Computed values

r2SCAN predicts that Zn11AgSr (C2/m) has a V/N of 16.3 Å^3/atom.
r2SCAN predicts that AlZnY6 (I4/mmm) has a V/N of 28.6 Å^3/atom.
r2SCAN gives Zn2Pt9Mo (P4/mmm) a V/N of 14.9 Å^3/atom.
r2SCAN+rVV10 predicts that Al2HgCaBr8 (R-3) has a V/N of 31.6 Å^3/atom.
r2SCAN gives Ag5Sr (P6/mmm) a V/N of 21.6 Å^3/atom. Experimentally, it has a volume of 21.29 Å³/atom (diffraction).
r2SCAN+rVV10 gives Cs3Bi5Cu2S10 (Pnnm) a V/N of 27.3 Å^3/atom. In experiments on it, the volume is 27.72 Å³/atom (diffraction).
r2SCAN gives Nb3FeB7 (Cmcm) a V/N of 9.0 Å^3/atom.
r2SCAN+U gives Li8NpO6 (R-3) a V/N of 9.7 Å^3/atom.